Computed values

CdHg3Zn4Se8 (P3m1), -0.8% biaxial strain in the (10-10) plane
functional: GW (G0W0@r2SCAN)
calculated electronic band gap: 0.54 eV

Fe-langasite Ba3Fe3Si2TaO14, spins parallel
functional: HSE06
calculated electronic band gap: 3.74 eV

ordered Hf0.75Ti0.25O2 (Cmmm), on the lattice of Hf3ZrO8
functional: DD-r2SCANH
calculated electronic band gap: 3.41 eV

GeSe2 (I-42d), -1.5% biaxial strain in the (110) plane
functional: MVS
calculated electronic band gap: 2.53 eV
expt.: unstrained GeSe2 (P21/c): band gap 2.74 eV (at an unstated temperature)

Ru2CoPt4Cu (P4/mmm), -1% biaxial strain in the (001) plane
functional: rVV10
calculated electronic band gap: 0.00 eV

ordered Sr0.8Ca0.2S (I4/mmm)
functional: DD-PBE0
calculated electronic band gap: 3.82 eV

Zn2MnWO6 (P2_1/c)
functional: r2SCAN
calculated electronic band gap: 0.39 eV

Bi2InS4I (C2/m), +3% biaxial strain in the (001) plane
functional: TASK
calculated electronic band gap: 2.08 eV

InB6As3Sb4 (R3m)
functional: MGGAC
calculated electronic band gap: 0.00 eV

double perovskite Cs2AgAsCl6
functional: GLLB-SC
calculated electronic band gap: 2.12 eV

FePdCu2 (I-4m2), spins 120° spiral
functional: HSE06
calculated electronic band gap: 0.00 eV

Y3AlN (Pm-3m)
functional: r2SCAN
calculated electronic band gap: 0.00 eV